Computed values

Task: estimate the DFT-PBEsol result for FeTiLa2O6 (P4/mmm, No. 123).
Answer: average volume per atom 11.4 Å³ per atom

Q: What does DFT (LDA) give for iron(III) oxide (R-3c, No. 167) (remark: not the ground state)?
A: The average volume per atom is 8.2 Å³ per atom.
Measurements on Fe2O3 (C2/c) find a volume of 10.07 Å³/atom (293 K, diffraction).

Task: estimate the CHGNet 0.3.0 (machine-learned potential) result for Tl2BiSbSe4 (C2/m) (-1% biaxial strain in the (010) plane).
Answer: average volume per atom 30.1 Å³ per atom

Task: estimate the MACE-MPA-0 (machine-learned potential) result for RuTiSr2O6 (I4/m, No. 87) (-1.2% isotropic strain within the (100) plane).
Answer: average volume per atom 12.3 Å³ per atom

Q: What does MACE-MPA-0 (machine-learned potential) give for SnCuO2 (I4mm, No. 107)?
A: The average volume per atom is 16.2 Å³ per atom.

Task: estimate the DFT (LDA) result for MoSnS4 (P-6m2, No. 187).
Answer: average volume per atom 18.7 Å³ per atom

Q: What does MACE-MPA-0 (machine-learned potential) give for Nb3Zr2CN4 (Immm, No. 71) (-3% isotropic strain within the (001) plane)?
A: The average volume per atom is 11.4 Å³ per atom.

Q: What does SevenNet-l3i5 (machine-learned potential) give for Co6VTa (P-6m2, No. 187)?
A: The average volume per atom is 11.5 Å³ per atom.

Task: estimate the PBE+D3(BJ) result for Bi2Te2Se (R-3m, No. 166) (-2% isotropic strain within the (0001) plane).
Answer: average volume per atom 31.1 Å³ per atom

Q: What does PET-OMat-S (machine-learned potential) give for Cr2Ti2ZrN5 (R3m, No. 160) (uniaxial strain ε = +3% along [0001])?
A: The average volume per atom is 9.9 Å³ per atom.

Q: What does MACE-MPA-0 (machine-learned potential) give for YZr2Ni3Al3 (Imm2) (+2.4% biaxial strain in the (001) plane)?
A: The average volume per atom is 17.1 Å³ per atom.

Task: estimate the DFT (LDA) result for ordered MoS0.5Se0.5Te (P3m1, No. 156).
Answer: average volume per atom 20.8 Å³ per atom

Task: estimate the CHGNet 0.3.0 (machine-learned potential) result for GaNiPdCu (F-43m, No. 216) (pressure: 5 GPa).
Answer: average volume per atom 12.6 Å³ per atom

Q: What does PET-MAD-S 1.6 (machine-learned potential) give for Al4TiLa (P6/mmm, No. 191) (uniaxial strain ε = +3% along [11-20])?
A: The average volume per atom is 20.6 Å³ per atom.

Task: estimate the PET-OMat-S (machine-learned potential) result for Mn3CdTe4 (P-3m1, No. 164) (pressure: 1.5 GPa).
Answer: average volume per atom 23.9 Å³ per atom

Task: estimate the PET-MAD-S 1.6 (machine-learned potential) result for potassium trisulfide (Cmc2_1, No. 36).
Answer: average volume per atom 27.2 Å³ per atom
Measurements on K2S3 (Cmc21) find a volume of 27.08 Å³/atom (diffraction).